DFT results

Co2PtO4 (Imma)
functional: DFT-PBE
remark: not the ground state
volume per atom: 11.2 A^3/atom

tetragonal O<sub>3</sub>SrTi
functional: DFT-PBEsol
volume per atom: 11.8 A^3/atom
experiment: volume 11.84 Å³/atom (diffraction)